DFT results

orthorhombic SnGe2SiO8 in Immm, uniaxial [001] strain of +3% / PBEsol / a: 5.800 Å / b-axis length: 6.280 Å / unit cell dimension c: 6.579 Å / volumetric mass density: 5.821 g/cm³ / mean distance to the closest neighbouring atom: 1.850 Å / distance from silicon to the closest atom in its first coordination shell: 1.757 Å
NaV2O5 in Pmmn, at 6 GPa / PBEsol / calculated VBM–CBM gap: 0.0 eV [experimental value: NaV2O5 (Pmmn) at ambient pressure: optical gap = 0.9 eV (single crystal, 300 K, ellipsometry)]
Mg2SnGeO6 in R3 / PBE / a: 5.180 Å / unit cell dimension c: 14.02 Å / volumetric mass density: 5.137 g/cm³ / mean distance to the closest neighbouring atom: 1.978 Å
LuYIn4Ga2 in Pmm2 / PBEsol / a: 4.371 Å / b-axis length: 4.449 Å / unit cell dimension c: 8.906 Å / volumetric mass density: 8.271 g/cm³ / mean distance to the closest neighbouring atom: 3.080 Å / distance from yttrium to the closest atom in its first coordination shell: 3.069 Å
GeSSe, 2D sheet / PBE+D3(BJ) (remark: doubtful) / EA: 5.8 eV
TiSnSe4 in Imma, -1.5% biaxial strain in the (001) plane / PET-MAD-S 1.6 (machine-learned potential) / E(ε) − E(0): 2.476 meV atom⁻¹ / mean in-plane normal stress in the tension-positive convention: -1.084 GPa
ilmenite NiTiO3 in R-3 / PBE / ΔE_f: -2.1 eV per atom [experimental value: formation enthalpy = -1202.4 kJ/mol (298 K)]
tetragonal SiGe in I-4m2 / LDA / density of states within about 0.2 eV of the Fermi energy: 0.358 states/eV per atom / ⟨v_F⟩: 13.40 10⁵ m/s
rhombohedral GaInO3 in R-3c / SCAN (remark: doubtful) / hole conductivity effective mass (directional harmonic mean): 1.295 m_0
rhombohedral TaHf3N4 in R-3m, P = 1.5 GPa / PBEsol / V/N: 11 Å³/atom
trigonal SnGe2Te3 in P3m1 / PBEsol / V/N: 28 Å³/atom
monoclinic Zr4Al2SbP in Pm, +1.5% equibiaxial strain in (001) / PBEsol / density of states within about 0.2 eV of the Fermi energy: 0.327 states/eV per atom / E(ε) − E(0): 4.861 meV atom⁻¹ / mean in-plane normal stress in the tension-positive convention: 2.784 GPa
tetragonal InAl2AsSb2 in I-4m2 / PET-MAD-S 1.6 (machine-learned potential) / bulk elastic modulus: 53 GPa
bcc tantalum / r²SCAN / V/N: 18 Å³/atom [experimental value: volume = 18.06 Å³/atom (diffraction)]
MnPdPtNi in Pmmm, at 8 GPa / PET-OMat-S (machine-learned potential) / V/N: 13 Å³/atom
trigonal selenium in P3221, +6.75% shear deformation between [1-100] and [0001] / PET-MAD-S 1.6+D3(BJ) (machine-learned potential) (remark: doubtful: it relaxed to a cell whose proportions differ from the given one's by over 8%; without LO-TO splitting) / highest Γ-point phonon frequency: 223 cm⁻¹ [experimental value: unstrained Se (P3221): highest zone-centre phonon = 237 cm⁻¹ (Raman-active A1 mode)]
orthorhombic Pt3Zn3As2 in Pmm2 / PBEsol / volumetric mass density: 12.59 g/cm³ / mean distance to the closest neighbouring atom: 2.601 Å / a: 4.730 Å / b-axis length: 5.801 Å / unit cell dimension c: 4.475 Å / average distance from the As site to its 12 nearest neighbors: 2.806 Å
trigonal Mn2ZnTe3 in P-3m1, uniaxial [0001] strain of -1% / r²SCAN / total magnetic moment per atom: 1.5 Bohr magnetons per atom
cubic Hf4Co7Ge6 in Im-3m, -3% equibiaxial strain in (001) / PET-MAD-S 1.6 (machine-learned potential) / V/N: 13 Å³/atom
cubic niobium iron antimonide in F-43m, +4.5% shear deformation between [001] and [110] / PET-OMat-S (machine-learned potential) / wavenumber of the lowest-lying optical phonon at the Brillouin zone centre (negative if imaginary): 200.2 cm⁻¹
orthorhombic sodium ferrate in Cmcm / PET-OMat-S (machine-learned potential) (remark: without LO-TO splitting) / highest Γ-point phonon frequency: 859 cm⁻¹
rhombohedral KLiO8I2 in R-3m, P = 5 GPa / PBE (remark: doubtful) / hole conductivity effective mass (directional harmonic mean): 1.915 m_0
tetragonal Ru2Fe2Al3C2 in P4/mmm / PBE / a: 8.386 Å / unit cell dimension c: 2.817 Å
TiRh2CuAl8 in Cmmm, +3% uniaxial strain along [001] / PBEsol / density of states within about 0.4 eV of the Fermi energy: 0.391 states/eV per atom
MnP-type nickel monosilicide in Pnma, +2.4% equibiaxial strain in (001) / LDA / V/N: 12 Å³/atom [experimental value: unstrained NiSi (Pnma): volume = 12.15 Å³/atom (diffraction)]
hexagonal InSc3N4 in P-6m2 / PBE / volumetric mass density: 4.554 g/cm³ / mean distance to the closest neighbouring atom: 2.159 Å / a: 3.739 Å / unit cell dimension c: 9.207 Å / average distance from the Sc site to its 4 nearest neighbors: 2.179 Å
tetragonal Li2BiNbO6 in P4/m, P = 16 GPa / r²SCAN+SOC / V/N: 11 Å³/atom
orthorhombic Ag2Bi2SO3 in Imm2 / PBE+D3(BJ) / wavenumber of the lowest-lying optical phonon at the Brillouin zone centre (negative if imaginary): -242.3 cm⁻¹
trigonal HfTiS4 in P-3m1, uniaxial [0001] strain of +2.4% / PBE+D3(BJ) (remark: doubtful: the gap is so narrow that the bands may be inverted) / electron band mass: 0.66 m_0
orthorhombic Ni2GaAs in Pmc21, -1% equibiaxial strain in (001) / PBEsol / density of states within about 0.2 eV of the Fermi energy: 0.336 states/eV per atom / E(ε) − E(0): 1.357 meV atom⁻¹ / mean in-plane normal stress in the tension-positive convention: -1.719 GPa
trigonal GaAlAsSb in P3m1, P = 1.5 GPa / HSE06@PBE / calculated direct band gap: 0.944 eV
orthorhombic Cs2Pb2Cl3I3 in Pmm2, P = 1.5 GPa / PBE / V/N: 42 Å³/atom